PBE+D3(BJ) predicts that BN (boron nitride) (F-43m, #216) (-0.5% biaxial strain in the (001) plane) has a calculated smallest direct gap of 8.846 eV. Experiment gives BN (hexagonal (h-BN), P63/mmc) a smallest direct gap of 6.45 eV (film, doped, 300 K, photocurrent excitation spectroscopy).
PBEsol predicts that calcite-type ScBO3 (R-3c) has a calculated smallest direct gap of 4.231 eV.
PBEsol predicts that BeZnS<sub>2</sub> (R3m, #160) (+1.5% uniaxial strain along [0001], other dimensions held) has a calculated smallest direct gap of 3.055 eV.
LAK gives KTaO3 (Pm-3m) a calculated smallest direct gap of 3.480 eV. Measurements on KTaO3 (Pm-3m) find a smallest direct gap of 4.15 eV (295 K, spectroscopic ellipsometry).